First-principles data

crystal & space group & case & measured & method & result \\
\hline
Cd3 Pb1 Se1 Te3 & P3m1 & constrained to the Cd$_3$HgSeTe$_3$ lattice & - & GGA-PBEsol & theoretical energy band gap 0.45 eV \\
Ga1 I1 O6 Pb1 & P312 & - & - & r2SCAN+rVV10 & theoretical energy band gap 2.19 eV \\
Ni1 Pd2 Sc1 & P4/mmm & ferromagnetic (100) sheets with alternating magnetization & - & r²SCAN & net magnetic moment μ 0.00 μB/atom \\
Co1 F3 K1 & P4/mmm & - & ordered moment 3.33 μB (powder, for Co, neutron diffraction) & HSE & largest on-site spin moment 2.776 Bohr magnetons \\
MnCo2Fe9 & P4/mmm & - & - & MEAM (force field) & c$_{44}$ 88.53 GPa; Poisson's ratio from the Hill-averaged bulk and shear moduli 0.395; longitudinal sound velocity v$_l$ (polycrystalline) 5.504 km s⁻¹; polycrystalline shear wave velocity 2.296 km s⁻¹; elastic Debye temperature θ$_D$ 340.3 K \\
B6 Bi3 P1 Sb2 & P3m1 & - & - & PET-OMat-S (machine-learned potential) & VRH shear modulus G 67.03 GPa; E$_{VRH}$ 161.9 GPa; c$_{11}$ 187.0 GPa; c$_{12}$ 48.42 GPa; c$_{13}$ 37.19 GPa; c$_{33}$ 210.8 GPa \\
ordered Rb$_{0.5}$K$_{0.5}$GeH$_3$ & Pm & - & - & GGA-PBEsol & elastic Debye temperature θ$_D$ 216.1 K \\
WRu2Ni & P4/mmm & - & - & HSE12 & atomic volume 13.0 Å3/atom \\